Calculated properties

We ran LDA on orthorhombic La₅Sc(061) (#63) and found that its surface formation energy is 0.95 J/m^2. When rhombohedral Fe₄Si (#166) is calculated with r²SCAN, the calculated E_gap is 0.00 eV. We ran r²SCAN on orthorhombic Ti₄Ni₃Pd₉ (#38) and found that its K_0 is 200 GPa. We ran r²SCAN on tetragonal ZrW₃Zn (#129) and found that its magnetization M is 0.00 μ_B/atom. Measurements on SrTeO3 (phase not stated) find a density of 4.82 g/cm³. We ran r²SCAN+rVV10 on monoclinic SrTeO₃ (#11) and found that its density is 5.40 g/cm³, its E_hull (compound itself excluded from the hull) is 27 meV atom⁻¹ and its cohesive energy per atom is 4.72 eV per atom. We ran r²SCAN+rVV10 on monoclinic NaCaAlTeO₆ (#4) and found that its formation energy from the elements is -2.38 eV per atom. When Li2Cd3SnP4 (I-42m) is calculated with DD-r²SCANH with spin-orbit coupling, the E_g^dir − E_g (DD-r2SCANH) is 0.00 eV. Experiment gives NbRhSi (Pnma) a volume of 14.48 Å³/atom (diffraction). When NbRhSi (Pnma) is calculated with revTPSS, the mean atomic volume is 14.5 Å^3/atom. When α-Bi₂Sn₂O₇ (#9) (put: donor, on: anion, density: saturated, kelvin: 300, level: hse06-edges) is calculated with py-sc-fermi, on r²SCAN's energies with HSE06's band edges, the log10 of the dissolved n-type dopant concentration (atoms/cm³) is 19.9. When triclinic PdCu₄₇Ge₆ (#1) is calculated with r²SCAN, the mean atomic volume is 11.9 Å^3/atom. We ran r²SCAN on tetragonal CoNbO₄(100) (#109) (treated as non-magnetic) and found that its surface formation energy is 1.02 J/m^2. When trigonal Mg₃Si₄H₄Br₆ (#164) is calculated with G0W0 with the Bethe-Salpeter equation (from r²SCAN), the lowest direct exciton energy (G0W0+BSE) is 3.57 eV and the calculated electron–hole binding energy counted in the optical gap E_opt is 0.32 eV.